{"formula": "Li2ZrO3", "sg": "Cmmm", "case": "(010) surface, 19.0 Å film", "xc": "HSE12s", "calculated minimum vertical band gap [eV]": 6.145, "experiment": "bulk Li2ZrO3 (C2/c): smallest direct gap 5.5 eV (powder, UV-vis diffuse reflectance)"}
{"formula": "lithium ozonide (LiO3)", "sg": "Imm2", "case": "(100) face, 5.4 Å film", "xc": "r²SCAN+rVV10", "calculated minimum vertical band gap [eV]": 1.146}